Computed values

compound  symmetry  method  calculated direct band gap [eV]  measured
HgIBr  P213  HSE06  3.05  HgIBr (alloy, Cmc21): band gap = 2.7 eV (approximate absorption edge from UV-vis diffuse reflectance)